## TaVO5 [Cmcm]
DFT-r2SCAN results
atomic volume: 15.9 Å^3/atom
measured: TaVO5 (Pnma): volume 16.19 Å³/atom (diffraction)

## Pb2MgSe3 [P-3m1]
DFT (LDA) results
atomic volume: 24.9 Å^3/atom